{"formula": "MnF5", "sg": "P21", "xc": "r2SCAN+U+rVV10", "average volume per atom [Å^3/atom]": 12.2}
{"formula": "L12 NaPb3", "xc": "r2SCAN meta-GGA", "average volume per atom [Å^3/atom]": 29.3, "experimental value": "volume 29.13 Å³/atom (diffraction)"}
{"formula": "Nb10Ge6S", "sg": "P-31m", "xc": "r2SCAN meta-GGA", "unscreened plasma energy of the conduction electrons [eV]": 2.80, "smallest principal Drude plasma energy ħω_p [eV]": 2.72, "lowest plasmon excitation energy [eV]": 20.44, "negative of the ratio of the real to the imaginary part of the permittivity at 633 nm": 0.18, "opaque-surface solar absorptance α_sol [%]": 40, "fraction of daylight transmitted by a 10-nm-thick film [%]": 24}
{"formula": "Ac4RhIr2", "sg": "C2/m", "xc": "r2SCAN meta-GGA", "worst-axis ρ0λ [×10⁻¹⁶ Ω m²]": 25.7}
{"formula": "V6InSn", "sg": "Pm-3", "xc": "r2SCAN meta-GGA", "D(EF) with spin-orbit interaction [per eV per atom]": 0.86}
{"formula": "Ti2V3Si4", "sg": "P2_1/c", "xc": "r2SCAN meta-GGA", "C11 [GPa]": 334, "C12 [GPa]": 121, "C13 [GPa]": 83.6, "C22 [GPa]": 339, "C23 [GPa]": 82.0, "C33 [GPa]": 378}
{"formula": "Sc5Cu2Ga5", "sg": "C2/m", "xc": "r2SCAN meta-GGA", "average Bader charge of Sc [e]": 1.47, "average Bader charge of Cu [e]": -0.81, "average Bader charge of Ga [e]": -1.14}
{"formula": "Ag3CrBr2Cl6", "sg": "C2/m", "xc": "HSE06 hybrid DFT", "maximum absolute local magnetic moment on Cr (atomic-sphere integration) [Bohr magnetons]": 2.75, "maximum absolute local magnetic moment on Ag (atomic-sphere integration) [Bohr magnetons]": 0.33, "maximum absolute local magnetic moment on Br (atomic-sphere integration) [Bohr magnetons]": 0.27, "maximum absolute local magnetic moment on Cl (atomic-sphere integration) [Bohr magnetons]": 0.10}